With PBE, we obtain for Heusler Co$_{2}$FeGe in Fm$\bar{3}$m an enthalpy of formation of -0.16 eV/atom. In experiments on it, the formation enthalpy is -0.1202 eV/atom (powder, 298 K, high-temperature direct synthesis calorimetry). Calculations on NbZr$_{2}$HfO$_{8}$ in P2/m with RPBE (remark: doubtful: it includes the strain energy of another functional's geometry) yield an enthalpy of formation of -3.03 eV/atom.